Formula & Space group & System & Method & Remark & Result & experimental value \\
\hline
monoclinic PdPtSe2 & C2/m, #12 & on the lattice of PdPtTe2 & LDA & - & D(E) averaged from about 0.2 eV below to about 0.2 eV above EF 0.612 states/eV per atom & - \\
monoclinic caustic soda & - & -1.6% uniaxial strain along [001] & PBE & - & unit-cell edge length a 3.439 Å; unit-cell parameter b 3.425 Å; length of lattice vector c 5.871 Å; ρ 1.999 g/cm³; average nearest-neighbor distance 1.423 Å; minimum distance from O to its nearest neighbors 0.973 Å & unstrained NaOH (Cmcm): density 2.03 g/cm³ \\
cubic caesium hexafluorosilicate & Fm-3m, #225 & - & PET-MAD-S 1.6 (machine-learned potential) & - & B0 20 GPa & - \\
monoclinic Mn3FeF10 & P2_1/c, #14 & - & PBE+U & - & calculated band gap on the k-point mesh, which may exceed the true gap (0 if below 0.1 eV) 0.85 eV & - \\
tetragonal cupric fluoride & P4_2/mnm, #136 & - & PBEsol & - & unit-cell edge length a 4.673 Å; length of lattice vector c 3.111 Å; ρ 4.964 g/cm³; average nearest-neighbor distance 2.013 Å & CuF2 (P21/c): density 4.85 g/cm³ \\
AlH3 & R-3c & -1.5% biaxial strain in the (10-10) plane & HSE06@PBE & - & calculated band-gap energy 3.83 eV & unstrained AlH3 (R-3c): optical gap 3.72 eV (powder, UV-vis diffuse reflectance absorption edge) \\
orthorhombic Pt2AgCu5 & Cmmm, #65 & - & PBE & - & D(E) averaged from about 0.2 eV below to about 0.2 eV above EF 0.367 states/eV per atom & - \\
tetragonal Ca2Au2Pb & P4/mbm, #127 & +2% uniaxial strain along [110], other dimensions held & r²SCAN & - & average nearest-neighbor distance 2.979 Å; minimum distance from Au to its nearest neighbors 2.796 Å; maximum distance from Au to its first-shell neighbors 3.230 Å & - \\
tetragonal YSc2InN4 & I4/mmm, #139 & - & LDA & - & calculated band-gap energy 0.50 eV & - \\
Sc5N3P2 & R-3m & - & PET-OMat-S (machine-learned potential) & - & formation energy per atom -1.63 eV/atom & - \\
tetragonal SrCuNiAs2 & I-4m2, #119 & +3% uniaxial strain along [100] & SevenNet-0 (machine-learned potential) & - & average volume per atom 18.9 A^3/atom & - \\
orthorhombic BaPbZr2O6 & Pmm2, #25 & +1.5% biaxial strain in the (001) plane & vdW-DF & - & average volume per atom 15.9 A^3/atom & - \\
PbSb2Te4 & - & nanosheet & HSE06 & - & calculated band-gap energy 1.15 eV & - \\
MnFeP2O8 & Pmc21 & - & PBE+U & - & total magnetic moment per atom 0.00 μ_B/atom & - \\
SrCl2 & Pnnm & - & PBEsol & - & average volume per atom 32.6 A^3/atom & SrCl2 (Fm-3m): volume 28.30 Å³/atom (diffraction) \\
LaYO3 & C2/m & -2% biaxial strain in the (001) plane & r²SCAN & - & maximum distance from O to its first-shell neighbors 2.982 Å; perpendicular strain ε⊥ along the (001) normal 1.045 % & - \\
tetragonal CsRb & P4/mmm, #123 & +1% biaxial strain in the (100) plane & PW91 & - & D(E) averaged from about 0.2 eV below to about 0.2 eV above EF 0.987 states/eV per atom; mean Fermi speed 4.565 10⁵ m/s; strain energy 0.246 meV atom⁻¹; mean in-plane normal stress in the tension-positive convention 0.052 GPa & - \\
tetragonal PbCdS2 & I4/mcm, #140 & on the lattice of PbHgS2 & r²SCAN & - & calculated direct gap Eg,dir 0.526 eV & - \\
rhombohedral sodium bismuthate(V) & R3c, #161 & started as Cc & HSE06@PBE & - & calculated direct gap Eg,dir 1.424 eV & - \\
rocksalt silver(I) chloride & - & -0.5% biaxial strain in the (001) plane & LDA & - & lowest ω_opt(Γ) (< 0 if imaginary) 121.9 1/cm; orientationally averaged electronic relative permittivity εr,∞ 5.867; orientationally averaged refractive index in the long-wavelength limit 2.422; linear birefringence (e-ray index minus o-ray index) -0.019 & unstrained AgCl (Fm-3m): refractive index 2 (infrared); unstrained AgCl (NaCl type, Fm-3m): electronic permittivity 4 (infrared reflectivity oscillator fit) \\
monoclinic FeZnO2 & C2/m, #12 & on the lattice of FeNiO2 & revPBE & - & maximum atom-resolved spin moment 3.565 μB & - \\
orthorhombic MnNF & Pmn2_1, #31 & -2% uniaxial strain along [001] & PBEsol & - & total magnetic moment per atom 0.66 μ_B/atom & - \\
rhombohedral elemental bismuth & - & - & PET-OMAD-S (machine-learned potential) & - & elastic tensor component C44 16.78 GPa; Poisson's ratio (Voigt–Reuss–Hill average) 0.316; polycrystalline longitudinal sound velocity 2.300 km/s; speed of sound (shear waves, polycrystal) 1.193 km/s; Debye temperature from elastic constants 122.2 K & C44 13.5 GPa (4.2 K, ultrasonic pulse echo), Poisson's ratio 0.33 (293 K, isotropic solid), longitudinal speed of sound 2.18 km/s (plate (bulk) velocity), transverse speed of sound 1.1 km/s (polycrystal, 293 K), Debye temperature 119 K (0 K) \\
InSbTe3 & - & nanosheet & r²SCAN & doubtful & electron affinity χ 4.54 eV & - \\